Simulation summary

r2SCAN gives In6P4AsSb (P3m1, trigonal) (biaxially strained by -3% in the (0001) plane) a strain component in the direction normal to (0001) of 1.670 %.

HSE06 predicts that thortveitite-type In2Si2O7 (+0.8% [001] uniaxial strain) has a longest Si–neighbour distance in the first coordination sphere of 1.635 Å and a ⟨ε_⊥⟩ of -0.270 %.

r2SCAN predicts that Li2NbVS4 (P-6m2, hexagonal) (remark: doubtful: the gap is so narrow that the bands may be inverted) has a CBM effective mass of 0.86 m0.

AM05 predicts that Mn2RhSe4 (C2/m) (spins 120° spiral) has a maximum spin magnetic moment on a single atom of 3.298 Bohr magnetons and an energy difference ΔE with respect to the FM-initialised solution of -10.98 meV per Mn atom.

HSE06 gives TaIr3Al2 (P4/mmm) a bulk elastic modulus of 277 GPa.

PET-OMat-S (machine-learned potential) gives HfInTe2 (R-3m) a V/N of 34 Å³/atom.

r2SCAN predicts that FePd7 (Fm-3m, cubic) (biaxially strained by +1.5% in the (110) plane) has a magnetic moment per atom of 0.7 μB/atom.

r2SCAN predicts that Hf5Ga3 (P63/mcm) (+1.6% biaxial strain in the (0001) plane) has a V/N of 20 Å³/atom. When unstrained Hf5Ga3 (P63/mcm) is measured, the volume is 19.48 Å³/atom (diffraction).

HLE17 predicts that C5N4 (R3c, rhombohedral) (2 GPa) (remark: doubtful) has a CBM effective mass of 2.53 m0.

GLLB-SC predicts that LiH3N3C3Se3Cl (R3m, rhombohedral) (4 GPa) has a calculated E_g of 1.7 eV.

TM predicts that Hf6ZnBi2 (P-62m, hexagonal) has a calculated E_g of 0.0 eV.

LDA (VWN) predicts that L12 Fe3Ga (Pm-3m) (-1.5% uniaxial strain along [111]) has a magnetic moment per atom of 1.7 μB/atom.